Within HSE06, bismuth sulfobromide (Pnma, #62) is found to have a calculated band-gap energy of 2.43 eV. In experiments on it, the optical gap is 1.96 eV (optical absorption).
Within HSE06, Li3AuS2 (Ibam) is found to have a calculated band-gap energy of 2.75 eV.
Within HSE06, CsLiMnS2 (I-4m2) is found to have a calculated band-gap energy of 3.46 eV.
Within r²SCAN+rVV10, RbK2Bi (P6_3/mmc, #194) is found to have a calculated band-gap energy of 0.28 eV.
GeCl3 (R-3, #148) was studied in r²SCAN+D4, where its calculated band-gap energy equals 3.96 eV.
magnesium hexafluorotitanate (Fm-3m, #225) was studied in HSE06, where its calculated band-gap energy equals 6.86 eV.
Within G0W0 with spin-orbit coupling, ScI3 (P63/mmc) is found to have a calculated band-gap energy of 3.39 eV.
Ca2C (Pnma, #62) was studied in HSE06, where its calculated band-gap energy equals 1.58 eV.
MgAuAs (Cmcm, #63) was studied in HSE06, where its calculated band-gap energy equals 0.40 eV.
LiSH (Ama2) was studied in GW (G0W0 from r²SCAN), where its calculated band-gap energy equals 6.27 eV.
Within DD-RSH-CAM with spin-orbit coupling, RbICl4 (C2/c, #15) is found to have a calculated band-gap energy of 4.74 eV.
Within r²SCAN+rVV10, rhodium vanadate (I4_1md, #109) is found to have a calculated band-gap energy of 0.35 eV.
Within r2SCAN, CsNi2S2 (I4/mmm) is found to have a calculated band-gap energy of 0.00 eV.
Within HSE06, rhombohedral perovskite cesium germanium chloride is found to have a calculated band-gap energy of 2.81 eV.
K2In7 (P-3m1, #164) was studied in r2SCAN, where its calculated band-gap energy equals 0.00 eV.
Within an optimally tuned hybrid, MgSi2B12 (Pnma, #62) is found to have a calculated band-gap energy of 2.81 eV.
lanthanum stannate (Fd-3m, #227) was studied in DD-r²SCANH with spin-orbit coupling, where its calculated band-gap energy equals 5.46 eV. Experiment gives La2Sn2O7 (Fd-3m) a band gap of 4.5 eV (pyrochlore).
Sr3CaSi2S8 (P1, #1) was studied in HSE06, where its calculated band-gap energy equals 4.02 eV.
Within r2SCAN, lithium telluride (Fd-3m, #227) is found to have a calculated band-gap energy of 1.37 eV.
Within DD-r²SCANH with spin-orbit coupling, K2TeS2 (Imm2, #44) is found to have a calculated band-gap energy of 2.22 eV.
Within HSE06, CaTi(BO3)2 (R-3) is found to have a calculated band-gap energy of 4.91 eV.
TiSnO4 (P2/c, #13) was studied in HSE06, where its calculated band-gap energy equals 4.36 eV.
Within r²SCAN+rVV10, Cs2PbI2Br2 (I4/mmm, #139) is found to have a calculated band-gap energy of 2.37 eV.
Li2ZrTeO6 (R-3, #148) was studied in r2SCAN, where its calculated band-gap energy equals 3.69 eV. Experiment gives Li2ZrTeO6 (R3) a band gap of 4.06 eV.